Computed values

Q: What does GGA-PBE give for the 1T-LiTiS2(10-10) surface in P-3m1?
A: The work function is 4.6 eV.

Q: What does r2SCAN+rVV10 give for MnBrCl in P2/m?
A: The largest atomic moment is 4.44 μB, the magnetisation is 0.00 T and the lead of parallel spins over the best other order is -4 meV per magnetic atom.

Q: What does our DFT code (LDA) give for AlP on Si3Ge at +1% strain, anion first (remark: positive if it keeps its carrier in the second material)?
A: The valence band offset is 0.629 eV and the conduction band offset is 0.413 eV.

Task: estimate the r²SCAN result for YAlGeO5 in Pbam.
Answer: volume 11 Å³ per atom

Task: estimate the r2SCAN+rVV10 result for β-PdH.
Answer: net magnetic moment 0.0 μB per atom

Q: What does r²SCAN give for PrNiHgH2 in P63/mmc?
A: The volume is 14 Å³ per atom.

Task: estimate the DD-r2SCANH with spin-orbit coupling result for CsAuF6 in R-3.
Answer: excess of the least direct gap over the band gap by DD-r2SCANH 0.09 eV

Q: What does HSE06 give for vanadinite (Pb5V3O12Cl)?
A: The theoretical band gap is 3.8 eV.
In the lab, it shows a band gap of 2.99 eV (powder, diffuse reflectance).

Q: What does r²SCAN give for CmRu2C2 in Fddd?
A: The largest atomic moment is 6.69 μB, the magnetisation is 0.00 T, the size of the spin polarisation at Fermi level is 0.0 % and the lead of parallel spins over the best other order is -5 meV per magnetic atom.

Task: estimate the PET-MAD, on a structure that it relaxed and DFT didn't result for the MgCuSb(210) surface in Pnma.
Answer: adsorption energy of Cl by a learned potential, which relaxed the structure -1.69 eV

Task: estimate the r2SCAN+rVV10 result for K3BO3 in P21/c.
Answer: volume 16 Å³ per atom

Task: estimate the VASP (PBEsol with hybrid band edges) result for As-doped ZnTe (10^17.4 cm⁻³) grown at 420 °C with an anion share of 0.2.
Answer: log10 of the holes per cm³ 17.32, log10 of the compensating charge per cm³ 13.8 and supersaturation -0.102 eV

Q: What does r2SCAN+rVV10 give for the KLaSbH(001) surface in P4/nmm?
A: The work function is 2.7 eV.

Task: estimate the DFT code (r2SCAN) result for the WC electrode on a bilayer dielectric of 2.2-nm-thick HfO2 and 0.7-nm-thick SiO2 with 3 carbon atom(s) in the oxygen plane.
Answer: threshold voltage 0.244 V, log10 of the gate leakage -5.45 A/cm² and effective work function 4.45 eV

Task: estimate the r2SCAN+rVV10 result for Ag3Se4Cl in R3m.
Answer: volume 27 Å³ per atom

Task: estimate the r2SCAN+rVV10 result for the BaBe3O4(10-11) surface in P-62c.
Answer: surface energy 1.4 J/m²